Computed values

cobalt rhodium oxide (CoRh2O4) (space group Fd-3m, No. 227) / r2SCAN / computed E_gap: 1.09 eV
Ga2AlP2As (space group I-4m2, No. 119) / PBE0@PBE / computed E_gap: 2.73 eV
Au4AgIn2Sn (space group Pmm2, No. 25), -2.25% uniaxial strain along [100] / LDA / computed E_gap: 0.00 eV
ScNbO4 (space group Cmmm), +3.6% shear strain between [100] and [001] / GW (G0W0@LDA) / computed E_gap: 3.54 eV [observed: unstrained ScNbO4 (monoclinic wolframite-type, P2/c): band gap 4.8 eV (powder, UV-vis diffuse reflectance)]